DFT results

crystal & symmetry & system & functional & atomic volume [Å3/atom] & experiment \\
\hline
Ag1 F4 K1 Pd1 & Pmmm & treated as non-magnetic & r2SCAN & 16.5 & - \\
Au1 Cl6 Cs2 Ga1 & I4/mmm & treated as non-magnetic & r2SCAN+rVV10 & 28.2 & - \\
Li6 Mn5 O8 & C2 & - & r2SCAN & 10.5 & - \\
Li1 O4 Rb1 W1 & F-43m & - & r2SCANh & 21.0 & - \\
Ba1 C2 & P4/mmm & - & r2SCAN & 20.2 & - \\
Cr1 Mg1 Mn1 O4 & C2/c & - & r2SCAN+U & 10.6 & - \\
Co2 Na7 O6 Rb1 & C2/m & - & r2SCAN & 15.5 & volume = 15.90 Å³/atom (diffraction) \\
Co2 K1 S2 & I4/mmm & - & r2SCAN & 18.5 & - \\
Br1 O1 V1 & R-3m & - & r2SCAN+rVV10 & 15.9 & Br1 O1 V1 (Pmmn): volume = 17.92 Å³/atom (diffraction) \\
Cl1 Na3 O4 W1 & P4/nmm & - & PBE & 17.4 & volume = 16.83 Å³/atom (293 K, diffraction) \\
Ba1 H1 I1 & P4/nmm & - & PBE & 29.5 & volume = 30.56 Å³/atom (diffraction) \\
SrLa2FeO5 & I4/mcm & - & PBE & 15.1 & - \\
Be1 Na6 O4 & P6$_3$mc & - & r2SCAN & 11.6 & - \\
Au3 Br1 I1 & Cmcm & - & r2SCAN+D4 & 28.4 & - \\
Ba2 C1 Mn2 P2 & C2/m & - & r2SCAN & 23.8 & - \\
Al1 Ca1 N3 Si1 & P2$_1$ & - & r2SCAN & 11.7 & - \\
Co1 Mn1 Sb2 & P-3m1 & - & PBE & 18.8 & - \\
Br1 I1 Pd1 & Pmn2$_1$ & - & HSEsol & 32.9 & - \\
Os1 Si3 Ta5 & P6$_3$/mcm & - & r2SCAN & 16.0 & - \\
O6 Re1 Ru1 & R-3 & - & r2SCAN & 12.4 & - \\
Cr2 Cs2 Se3 & P2$_1$/m & - & PBE & 35.6 & - \\
Ir1 S6 Sn2 Tl1 & P6$_3$/mcm & - & r2SCAN & 27.6 & - \\
CrGeVAsO8 & Imm2 & - & r2SCAN & 9.5 & - \\
Co19O20 & P-1 & - & r2SCAN+U & 9.8 & - \\